We ran HSE06 hybrid DFT on RbMgAuTe₂ (space group I4̄m2) and found that its calculated minimum direct band gap is 1.651 eV.
When Cs₂N₃Cl (space group P4/mbm) is calculated with HSE06 hybrid DFT, the calculated minimum direct band gap is 5.251 eV.
When CaSiF₆ (space group R3̄) (+1% [0001] uniaxial strain) is calculated with GLLB-SC, the calculated minimum direct band gap is 13.89 eV.
When theta-Al₂O₃ (+2.4% [100] uniaxial strain) is calculated with HSE06 hybrid DFT, the calculated minimum direct band gap is 6.765 eV, the total energy per atom referenced to zero strain is 3.388 meV atom⁻¹ and the σ (uniaxial, tension positive) is 5.049 GPa. Experiment gives unstrained Al2O3 (R-3c) a band gap of 9.0 eV.
When In2AlGa2P4As (space group Cm) (-1.2% uniaxial strain along [100]) is calculated with HSE06 hybrid DFT, the calculated minimum direct band gap is 1.982 eV, the total energy per atom referenced to zero strain is 1.304 meV atom⁻¹ and the σ (uniaxial, tension positive) is -1.525 GPa.
When ordered MgAs₀.₅P₃.₅ (space group P1) is calculated with DFT (PBEsol), the calculated minimum direct band gap is 0.466 eV.
We ran GW (G₀W₀@PBE) on CdHfF₆ (space group R3̄) (pressurized to 6 GPa) and found that its calculated minimum direct band gap is 9.117 eV.
When C₅H₃Cl₂N (space group Fmm2) is calculated with GW (G₀W₀@r2SCAN), the calculated minimum direct band gap is 6.684 eV.